Computed values

monoclinic HfTiS₄ (space group P2/m), nanosheet, 1L | DFT (LDA) | calculated minimum direct band gap: 0.272 eV
double perovskite Cs2AgInF6 (space group Fm-3m), (110) surface, 9.6 Å film | DFT (LDA) | calculated minimum direct band gap: 1.907 eV
orthorhombic LaTaO₄ | DFT (PBE) | calculated minimum direct band gap: 3.575 eV
wurtzite CdO (space group P6₃mc), (101̄0)-oriented surface, film thickness 15.7 Å | hybrid DFT (HSE06) | calculated minimum direct band gap: 1.175 eV; vs experiment: bulk CdO (Fm-3m): smallest direct gap 2.28 eV
In2SeS (space group P3m1), sheet, 1 layer | TPSS | calculated minimum direct band gap: 1.951 eV
beta-Ge₃N₄ (space group P6₃/m), (0001)-oriented surface, film thickness 7.8 Å | PBE+D3 | calculated minimum direct band gap: 0.587 eV
trigonal Ga₂AsSb (space group P3m1), (112̄0)-oriented surface, film thickness 10.6 Å | HSE06+D4 | calculated minimum direct band gap: 1.404 eV; vs experiment: bulk GaAs0.5Sb0.5 (alloy, F-43m): band gap 0.81 eV
tetragonal HfO₂ (space group P4₂/nmc), (100)-oriented surface, film thickness 3.5 Å | HSE06@PBE | calculated minimum direct band gap: 5.684 eV; vs experiment: bulk HfO2 (monoclinic, P21/c): smallest direct gap 5.61 eV (powder, 300 K, diffuse reflectance)
triclinic GeCSi₄ (space group P1̄), (110)-oriented surface, film thickness 13.8 Å | HSE06@PBE (remark: doubtful: the step to a band edge, which was taken from another method's bands, may not hold here) | calculated minimum direct band gap: 0.466 eV
rhombohedral GaAlO₃ (space group R3̄), (112̄0)-oriented surface, film thickness 4.9 Å | PBE0@PBE | calculated minimum direct band gap: 4.415 eV; vs experiment: GaAlO3 (alloy, R-3c): band gap 6.45 eV (film, XPS energy-loss onset)